{"compound": "rhombohedral ordered In₀.₅Ga₀.₅P₀.₇₅As₀.₂₅", "space_group": "No. 160", "method": "PBEsol", "theoretical min. direct gap [eV]": 0.173}
{"compound": "hexagonal InP", "space_group": "No. 186", "system": "P = 10 GPa", "method": "GW (G₀W₀@PBEsol)", "theoretical band gap Eg [eV]": 2.10, "observed": "InP (P63mc): band gap 1.42 eV (nanostructure, 300 K, photoluminescence)"}
{"compound": "hexagonal Ga₂Mg₄O₇", "space_group": "No. 194", "method": "PBE0@PBE", "theoretical min. direct gap [eV]": 5.064}
{"compound": "monoclinic Mn₂P₁₂Ti", "space_group": "No. 15", "method": "PBE", "maximum spin magnetic moment on a single atom [Bohr magnetons]": 0.260}
{"compound": "monoclinic CoFe₄Ni", "space_group": "No. 6", "system": "under +6.75% shear between [100] and [010]", "method": "PBEsol", "net spin moment [Bohr magnetons per atom]": 2.04}
{"compound": "hexagonal Mo₃ReS₈", "space_group": "No. 187", "system": "+2% uniaxial strain parallel to [112̄0]", "method": "rev-vdW-DF2", "N(E) within ~0.4 eV of EF [states/eV per atom]": 0.260}
{"compound": "tetragonal ordered Ba₀.₅Sr₀.₅MoO₃", "space_group": "No. 123", "system": "(001)-plane biaxial strain: -3.6%", "method": "PBEsol", "N(E) within ~0.2 eV of EF [states/eV per atom]": 0.337, "direction-averaged in-plane stress σip (positive for tension) [GPa]": -19.74}
{"compound": "trigonal AgCuIn", "space_group": "No. 156", "method": "MACE-MPA-0 (machine-learned potential)", "formation energy per atom [eV/atom]": 0.09}
{"compound": "trigonal PtS₈Sn₃", "space_group": "No. 164", "method": "rVV10", "elastic constant C13 [GPa]": 19.90, "elastic constant C33 [GPa]": 32.78, "elastic constant C44 [GPa]": 11.52, "VRH Poisson's ratio": 0.259}
{"compound": "tetragonal BaLi₄N₂", "space_group": "No. 141", "system": "(110)-plane biaxial strain: +1%", "method": "PBE+D3(BJ)", "remark": "doubtful", "reciprocal of the direction-averaged inverse hole effective mass [m_0]": 2.020}
{"compound": "tetragonal ordered AlAs₀.₅Sb₀.₅", "space_group": "No. 115", "method": "PBE0", "theoretical band gap Eg [eV]": 2.56}
{"compound": "tetragonal Fe₂NiRu₂", "space_group": "No. 107", "method": "PBEsol", "V/N [Å³/atom]": 11.9}